Comparing methods with experiment: band gap

fluorite-type PtGa2 (Fm-3m)
- expt.: 0 eV (CaF2 type, a metal, no gap)
- calculated, LAK: 0.00 eV
- calculated, r2SCAN meta-GGA: 0.00 eV
- calculated, DFT-LDA: 0.00 eV
- calculated, HSE06 hybrid DFT: 0.00 eV
- calculated, r2SCAN+rVV10: 0.00 eV
- calculated, r2SCAN+SOC: 0.00 eV
- calculated, DFT (PBEsol): 0.00 eV
- calculated, revPBE+SOC: 0.00 eV

CuAl2-type Ta2Ni
- expt.: 0 eV (C16, a metal, no gap)
- calculated, r2SCAN meta-GGA: 0.00 eV
- calculated, optB86b-vdW: 0.00 eV
- calculated, HSEsol: 0.00 eV
- calculated, LDA (VWN): 0.00 eV
- calculated, DFT-LDA: 0.00 eV
- calculated, HSE06 hybrid DFT: 0.00 eV
- calculated, DFT (PBEsol): 0.00 eV
- calculated, DFT (PBE): 0.00 eV

Cs4CuSb2Cl12 layered double perovskite
- expt.: 1.0 eV (2D triple-layered perovskite, direct)
- expt.: 1.02 eV (layered vacancy-ordered perovskite)
- calculated, r2SCAN+U+rVV10: 0.52 eV
- calculated, HSE06 hybrid DFT: 1.45 eV
- calculated, r2SCAN+rVV10: 0.47 eV

δ-WC
- expt.: 0 eV (a metal, no gap)
- calculated, GW (G0W0@PBEsol): 0.00 eV
- calculated, HSEsol: 0.00 eV
- calculated, DFT (PBE): 0.00 eV
- calculated, HSE06 hybrid DFT: 0.00 eV
- calculated, DFT-LDA: 0.00 eV
- calculated, RPBE: 0.00 eV
- calculated, DFT (PBEsol): 0.00 eV
- calculated, GW (G0W0@PBE): 0.00 eV

cubic SrSi2
- expt.: 0.04 eV (SrSi2 type, thermal gap from carrier density at 180-300 K, Hall carrier density)
- expt.: 0.04 eV (infrared optical conductivity)
- calculated, rSCAN: 0.00 eV
- calculated, AM05: 0.00 eV
- calculated, DFT-LDA: 0.00 eV
- calculated, WC: 0.00 eV
- calculated, r2SCAN meta-GGA: 0.00 eV
- calculated, DFT (PBE): 0.00 eV
- calculated, LDA (VWN): 0.00 eV
- calculated, DFT (PBEsol): 0.00 eV

Mn5Si3 (P63/mcm)
- expt.: 0 eV (metallic, no gap)
- calculated, r2SCAN meta-GGA: 0.00 eV
- calculated, DFT-LDA: 0.00 eV
- calculated, DFT (PBEsol): 0.00 eV
- calculated, DFT (PBE): 0.00 eV
- calculated, RPBE: 0.00 eV
- calculated, HSE06 hybrid DFT: 0.00 eV
- calculated, rev-vdW-DF2: 0.00 eV
- calculated, revTPSS: 0.00 eV

paraelectric KH2PO4
- expt.: 6.95 eV (298 K)
- calculated, r2SCAN meta-GGA: 6.45 eV
- calculated, DD-r2SCANH: 10.34 eV
- calculated, HSE06 hybrid DFT: 7.59 eV

KCuHfS3 (Cmcm)
- expt.: 1.7 eV (optical gap, roughly, at an unstated temperature, by diffuse reflectance, on a powder)
- calculated, DFT (PBE): 0.76 eV
- calculated, r2SCAN meta-GGA: 0.98 eV
- calculated, DFT-LDA: 0.68 eV
- calculated, HSE06 hybrid DFT: 1.64 eV
- calculated, r2SCAN+rVV10: 0.95 eV
- calculated, DFT (PBEsol): 0.64 eV
- calculated, DD-RSH-CAM with spin-orbit coupling: 2.08 eV
- calculated, an optimally tuned hybrid with spin-orbit coupling: 1.85 eV

AlB2-type VB2
- expt.: 0 eV (a metal, no gap)
- calculated, DFT-LDA: 0.00 eV
- calculated, PBEsol+DMFT: 0.00 eV
- calculated, TASK: 0.00 eV
- calculated, r2SCAN meta-GGA: 0.00 eV
- calculated, r2SCAN+D3(BJ)-ATM: 0.00 eV
- calculated, DFT (PBEsol): 0.00 eV
- calculated, optB86b-vdW: 0.00 eV
- calculated, HSE06 hybrid DFT: 0.00 eV

β-Mn-type Mo3Al2C
- expt.: 0 eV (β-Mn type, a metal, no gap)
- calculated, r2SCAN meta-GGA: 0.00 eV
- calculated, DFT (PBEsol): 0.00 eV
- calculated, PBEsol+DMFT: 0.00 eV
- calculated, rMS-RPBEl: 0.00 eV
- calculated, SG4: 0.00 eV
- calculated, r2SCAN+rVV10: 0.00 eV
- calculated, DFT-LDA: 0.00 eV
- calculated, HSE06 hybrid DFT: 0.00 eV

tetragonal YC2 (I4/mmm)
- expt.: 0 eV (a metal, no gap)
- calculated, DFT (PBEsol): 0.00 eV
- calculated, MS2: 0.00 eV
- calculated, HSE06 hybrid DFT: 0.00 eV
- calculated, MN15-L: 0.00 eV
- calculated, MS0: 0.00 eV
- calculated, DFT (PBE): 0.00 eV
- calculated, PBEsol+SOC: 0.00 eV
- calculated, optB88-vdW: 0.00 eV

Zr5Pb3 (P63/mcm)
- expt.: 0 eV (D8_8, a metal, no gap)
- calculated, DFT (PBEsol): 0.00 eV
- calculated, r2SCAN meta-GGA: 0.00 eV
- calculated, r2SCAN+rVV10: 0.00 eV
- calculated, DFT (PBE): 0.00 eV

Bi2MnTe4 (R-3m)
- expt.: 0.17 eV (single crystal, 30 K, infrared interband onset)
- calculated, optB86b-vdW: 0.43 eV
- calculated, vdW-DF3-opt2: 0.37 eV
- calculated, MS2: 0.60 eV
- calculated, r2SCAN meta-GGA: 0.70 eV
- calculated, PBE0: 1.90 eV
- calculated, DFT-LDA: 0.29 eV
- calculated, DFT (PBEsol): 0.25 eV
- calculated, TPSS: 0.43 eV

MgZn (Pmma)
- expt.: 0 eV (oP4 (AuCd type), a metal, no gap)
- calculated, LAK: 0.00 eV
- calculated, r2SCAN meta-GGA: 0.00 eV
- calculated, BLYP: 0.00 eV
- calculated, PW91: 0.00 eV
- calculated, DFT (PBE): 0.00 eV
- calculated, vdW-DF-cx: 0.00 eV
- calculated, RPBE: 0.00 eV
- calculated, DFT (PBEsol): 0.00 eV

KCaFe4As4 (P4/mmm)
- expt.: 0 eV (1144 type, a metal, no gap)
- calculated, r2SCAN meta-GGA: 0.00 eV
- calculated, r2SCAN+rVV10: 0.00 eV
- calculated, DFT (PBE): 0.00 eV

zinc-blende BP (F-43m)
- expt.: 2.0 eV (adamantine, 300 K)
- expt.: 2.1 eV
- expt.: 2.2 eV (powder, optical spectroscopy)
- calculated, DFT (PBEsol): 1.12 eV
- calculated, rSCAN: 1.43 eV
- calculated, GW (G0W0@r2SCAN): 2.14 eV
- calculated, GW (G0W0@HSE06): 2.26 eV
- calculated, vdW-DF2: 1.71 eV
- calculated, DFT-LDA: 1.17 eV
- calculated, PBE0: 2.75 eV
- calculated, DFT (PBE): 1.25 eV